Simulation summary

## strontium lanthanum ruthenium oxide (Sr2LaRuO6) (space group P-1, no. 2)
MACE-MPA-0+D3(BJ) (machine-learned potential) results
average volume per atom: 14.8 Å³/atom

## strontium platinum phosphide (SrPtP6) (space group C2/m, no. 12)
DFT-r2SCAN results
conduction-band effective mass: 0.46 m_0

## Zr6PtSn intermetallic (space group Pm-3, no. 200)
PET-OMAD-S (machine-learned potential) results
minimum optical phonon frequency ω_min at the Γ point (imaginary modes negative): 87.21 1/cm

## MnRu2Li (space group Fm-3m)
MACE-MPA-0 (machine-learned potential) results
remark: not the ground state
bulk modulus K: 159 GPa

## HgMg2Te3 (space group Imm2)
PET-OMAD-S (machine-learned potential) results
remark: without LO-TO splitting
highest-frequency Γ mode without LO–TO splitting: 246 1/cm

## CaTeF6 (space group Immm), on the lattice of SrTeF6
DFT-PBEsol results
mean nearest-neighbour distance: 2.156 angstrom
mean distance between the calcium site and the 6 closest atoms: 2.357 angstrom

## Sn2Al3IrScY2 (space group Amm2, no. 38)
MS-PBEl results
theoretical E_g: 0.00 eV

## niobium tungsten germanide (NbWGe) (space group P4/nmm, no. 129)
DFT (LDA) results
theoretical E_g: 0.00 eV

## COTe (space group R3m, no. 160), at p = 1 GPa
HSE06+D3 results
ΔV/V_0: -14.60 %

## Mg2SiO4 (space group Cmc21)
rigid-ion Morse (force field) results
average volume per atom: 9.1 Å³/atom
expt.: Mg2SiO4 (Pnma): volume 10.34 Å³/atom (diffraction)

## Pb3Cd2S5 (space group I4/mmm), +1.5% biaxial strain in the (100) plane
PET-OMat-S (machine-learned potential) results
average volume per atom: 25.2 Å³/atom

## C14H14N4O6 (space group P-1), at 6 GPa
PET-OMat-S+D3(BJ) (machine-learned potential) results
remark: without LO-TO splitting
highest-frequency Γ mode without LO–TO splitting: 3346 1/cm

## lanthanum scandium oxide (LaScO3) (space group P3m1, no. 156)
DFT-PBEsol results
reciprocal of the direction-averaged inverse hole effective mass: 2.002 m_0

## RuAu4Cu3 intermetallic (space group Pmmm, no. 47)
DFT-r2SCAN results
average volume per atom: 14.9 Å³/atom

## ScGa intermetallic (space group Pnma, no. 62)
DFT-PBEsol results
bulk modulus K: 85 GPa

## HfTiVTa2C5 (space group Pm), +0.8% biaxial strain in the (001) plane
MACE-MPA-0 (machine-learned potential) results
E(ε) − E(0): 2.505 meV/atom
average in-plane stress (tensile positive): 4.585 GPa